First-principles data

formula; space group; system; theory; result; experimental value
cubic Cu3SrGe4O12; No. 204; +2% (001) biaxial strain, out-of-plane dimension fixed; DFT-HSE06; "largest local magnetic moment (spin contribution) 0.743 Bohr magnetons; strain energy 12.00 meV atom⁻¹; average in-plane stress (tensile positive) 9.984 GPa"; -
rhombohedral FeYO3; No. 167; -; DFT-HSE06; largest local magnetic moment (spin contribution) 4.250 Bohr magnetons; -
NiWO4; P2/c; +1% biaxial strain in the (010) plane; DFT-r2SCAN; "largest local magnetic moment (spin contribution) 1.670 Bohr magnetons; median optical excitation energy 5.748 eV; strain energy 1.726 meV atom⁻¹; average in-plane stress (tensile positive) 2.862 GPa"; unstrained NiWO4 (P2/c): ordered moment = 2.25 μB (single crystal, for Ni, single-crystal neutron diffraction)
monoclinic Ti2MnSe4; No. 12; ↑↑↓ spin order; DFT-r2SCAN; "largest local magnetic moment (spin contribution) 3.901 Bohr magnetons; E − E(FM start) 75.56 meV per Mn atom"; -
monoclinic C4H8CuN2O4; No. 14; at a pressure of 4 GPa; HSE06+D3; largest local magnetic moment (spin contribution) 0.710 Bohr magnetons; -
ZnMn2GeO6; R3; -; DFT-PBEsol; largest local magnetic moment (spin contribution) 4.129 Bohr magnetons; -
rhombohedral MnNa2TeO6; No. 146; ferromagnetic (10-10) planes stacked antiferromagnetically; DFT-r2SCAN; "largest local magnetic moment (spin contribution) 2.821 Bohr magnetons; energy difference ΔE with respect to the ferromagnetically initialised state -1.77 meV per Mn atom"; -
CrRh2Se4; C2/m; spins parallel; DFT (LDA); largest local magnetic moment (spin contribution) 2.174 Bohr magnetons; -